{"compound": "ordered Hf0.25Zr0.75O2", "space_group": "P-4m2", "system": "(001) biaxial strain, ε = -1.5%", "method": "DFT (PBEsol)", "lattice constant a [Å]": 3.526, "lattice constant c [Å]": 10.41, "density [g/cm³]": 7.443, "mean distance to the nearest neighbour [Å]": 2.057, "shortest distance from O to its first shell of neighbours [Å]": 2.053, "longest distance from O to its first shell of neighbours [Å]": 2.060}
{"compound": "LaCo3B4O12", "space_group": "R32", "system": "(0001) biaxial strain, ε = +2%", "method": "DFT (PBEsol)", "lattice constant a [Å]": 9.530, "lattice constant c [Å]": 7.158, "density [g/cm³]": 4.875, "mean distance to the nearest neighbour [Å]": 1.512, "shortest distance from B to its first shell of neighbours [Å]": 1.369, "longest distance from B to its first shell of neighbours [Å]": 1.417}
{"compound": "SrCaCo2O5", "space_group": "Pmmm", "system": "(001) biaxial strain, ε = -1.6%", "method": "DFT (PBEsol)", "lattice constant a [Å]": 3.525, "lattice constant b [Å]": 5.281, "lattice constant c [Å]": 5.453, "density [g/cm³]": 5.327, "mean distance to the nearest neighbour [Å]": 1.969, "shortest distance from O to its first shell of neighbours [Å]": 1.762}
{"compound": "LaCrGe3", "space_group": "P63/mmc", "system": "(11-20) biaxial strain, ε = -1.5%", "experiment": "unstrained LaCrGe3 (hexagonal perovskite, P63/mmc): a = 6.169, c = 5.752 Å (5 K, neutron powder diffraction)", "method": "DFT (PBE)", "lattice constant a [Å]": 6.153, "lattice constant c [Å]": 5.672, "density [g/cm³]": 7.218, "mean distance to the nearest neighbour [Å]": 2.609, "shortest distance from Ge to its first shell of neighbours [Å]": 2.479, "longest distance from Ge to its first shell of neighbours [Å]": 2.657}
{"compound": "A-type lanthanum sesquioxide", "experiment": "a = 3.945, c = 6.151 Å (hexagonal), density 6.51 g/cm³ (hexagonal, X-ray)", "method": "DFT (PBEsol)", "lattice constant a [Å]": 3.905, "lattice constant c [Å]": 6.036, "density [g/cm³]": 6.789, "mean distance to the nearest neighbour [Å]": 2.418}
{"compound": "SrAl2TiO6", "space_group": "I-42m", "method": "DFT (PBE)", "lattice constant a [Å]": 5.258, "lattice constant c [Å]": 7.337, "density [g/cm³]": 4.673, "mean distance to the nearest neighbour [Å]": 1.971}
{"compound": "Gd2Au7AlP3", "space_group": "I-4m2", "method": "PBE+U", "lattice constant a [Å]": 4.064, "lattice constant c [Å]": 30.65}
{"compound": "Ti4CrAlN2", "space_group": "P-6m2", "system": "-0.5% [0001] uniaxial strain", "method": "DFT (PBEsol)", "lattice constant a [Å]": 2.937, "lattice constant c [Å]": 13.35, "density [g/cm³]": 4.970, "mean distance to the nearest neighbour [Å]": 2.231, "shortest distance from Cr to its first shell of neighbours [Å]": 2.701, "longest distance from Cr to its first shell of neighbours [Å]": 2.937}
{"compound": "ordered In0.5Al0.5S0.75Se0.25", "space_group": "Pm", "system": "(010) biaxial strain, ε = +0.75%", "method": "DFT (PBEsol)", "lattice constant a [Å]": 4.572, "lattice constant b [Å]": 3.787, "lattice constant c [Å]": 10.37, "density [g/cm³]": 4.244, "mean distance to the nearest neighbour [Å]": 2.446, "shortest distance from Se to its first shell of neighbours [Å]": 2.641}
{"compound": "HoPr3FeAl", "space_group": "F-43m", "method": "DFT (PBE)", "lattice constant a [Å]": 13.64}
{"compound": "CuO2", "space_group": "Cmcm", "system": "at 5 GPa", "method": "r2SCAN+D3(BJ)", "lattice constant a [Å]": 2.850, "lattice constant b [Å]": 9.418, "lattice constant c [Å]": 3.931, "density [g/cm³]": 6.015, "mean distance to the nearest neighbour [Å]": 1.904, "shortest distance from Cu to its first shell of neighbours [Å]": 1.896}
{"compound": "HgSiBi2", "space_group": "P3m1", "system": "under 4.5 GPa pressure", "method": "DFT (PBEsol)", "lattice constant a [Å]": 4.379, "lattice constant c [Å]": 7.440, "density [g/cm³]": 8.691, "mean distance to the nearest neighbour [Å]": 2.660, "shortest distance from Hg to its first shell of neighbours [Å]": 2.754, "longest distance from Hg to its first shell of neighbours [Å]": 2.793}
{"compound": "ordered Cd0.5Zn0.5O", "space_group": "R3m", "system": "under 8 GPa pressure", "method": "DFT (PBEsol)", "lattice constant a [Å]": 3.279, "lattice constant c [Å]": 16.87, "density [g/cm³]": 6.650, "mean distance to the nearest neighbour [Å]": 1.981, "shortest distance from O to its first shell of neighbours [Å]": 1.902, "longest distance from O to its first shell of neighbours [Å]": 2.145}
{"compound": "orthorhombic tridymite (silicon(IV) oxide)", "space_group": "C2221", "experiment": "a = 5.034, b = 8.755, c = 8.212 Å (diffraction, on the paper's own axes), density 2.26 g/cm³ (α-tridymite, natural mineral)", "method": "DFT (PBE)", "lattice constant a [Å]": 5.044, "lattice constant b [Å]": 8.923, "lattice constant c [Å]": 8.378, "density [g/cm³]": 2.117, "mean distance to the nearest neighbour [Å]": 1.620, "shortest distance from Si to its first shell of neighbours [Å]": 1.616}
{"compound": "MoWO6", "space_group": "P4mm", "method": "DFT (PBEsol)", "lattice constant a [Å]": 5.283, "lattice constant c [Å]": 3.988, "density [g/cm³]": 5.606, "mean distance to the nearest neighbour [Å]": 1.805, "longest distance from O to its first shell of neighbours [Å]": 1.896}
{"compound": "AlBN2", "space_group": "P-6m2", "system": "at 4.5 GPa", "method": "PBE+D3(BJ)", "lattice constant a [Å]": 2.853, "lattice constant c [Å]": 6.149, "density [g/cm³]": 2.522, "mean distance to the nearest neighbour [Å]": 1.647, "shortest distance from Al to its first shell of neighbours [Å]": 1.647, "longest distance from Al to its first shell of neighbours [Å]": 1.647}
{"compound": "ordered Cd0.5Zn0.5Se", "space_group": "R3m", "system": "(0001) biaxial strain, ε = +3%", "method": "DFT (PBEsol)", "lattice constant a [Å]": 4.256, "lattice constant c [Å]": 19.99, "density [g/cm³]": 5.334, "mean distance to the nearest neighbour [Å]": 2.512, "shortest distance from Zn to its first shell of neighbours [Å]": 2.438, "longest distance from Zn to its first shell of neighbours [Å]": 2.546}
{"compound": "Fe3GeO5", "space_group": "Pmn21", "method": "PBE+U", "lattice constant a [Å]": 6.860, "lattice constant b [Å]": 4.728, "lattice constant c [Å]": 6.796}
{"compound": "Cd3Zn3S5Se", "space_group": "Pmm2", "method": "DFT (PBEsol)", "lattice constant a [Å]": 3.680, "lattice constant b [Å]": 5.313, "lattice constant c [Å]": 11.18, "density [g/cm³]": 5.868, "mean distance to the nearest neighbour [Å]": 2.551}
{"compound": "wurtzite beryllium monoxide", "system": "(0001) biaxial strain, ε = +2.4%", "experiment": "unstrained BeO (wurtzite, P63mc): a = 2.7, c = 4.38 Å; unstrained BeO (α, P63mc): density 3.008 g/cm³ (99.5% BeO ceramic)", "method": "DFT (PBE)", "lattice constant a [Å]": 2.779, "lattice constant c [Å]": 4.368, "density [g/cm³]": 2.844, "mean distance to the nearest neighbour [Å]": 1.662, "shortest distance from O to its first shell of neighbours [Å]": 1.662, "longest distance from O to its first shell of neighbours [Å]": 1.687}
{"compound": "La2NP", "space_group": "R-3m", "system": "(0001) biaxial strain, ε = -1%", "method": "DFT (PBE)", "lattice constant a [Å]": 3.945, "lattice constant c [Å]": 20.08, "density [g/cm³]": 5.941, "mean distance to the nearest neighbour [Å]": 2.772, "shortest distance from N to its first shell of neighbours [Å]": 2.714, "longest distance from N to its first shell of neighbours [Å]": 2.714}
{"compound": "Ru6PdNiSi4", "space_group": "Pm", "system": "-2.25% biaxial strain in the (001) plane", "method": "DFT (PBE)", "lattice constant a [Å]": 5.172, "lattice constant b [Å]": 3.920, "lattice constant c [Å]": 7.642, "density [g/cm³]": 9.473, "mean distance to the nearest neighbour [Å]": 2.419, "shortest distance from Ni to its first shell of neighbours [Å]": 2.427}
{"compound": "Y3CdAlS7", "space_group": "P63", "system": "+0.75% biaxial strain in the (0001) plane", "method": "DFT (PBEsol)", "lattice constant a [Å]": 9.641, "lattice constant c [Å]": 6.136, "density [g/cm³]": 4.239, "mean distance to the nearest neighbour [Å]": 2.490, "shortest distance from Al to its first shell of neighbours [Å]": 2.249, "longest distance from Al to its first shell of neighbours [Å]": 2.256}
{"compound": "Sr2NiIn4Ga6", "space_group": "I4/mmm", "method": "DFT (PBE)", "lattice constant a [Å]": 4.529, "lattice constant c [Å]": 28.78}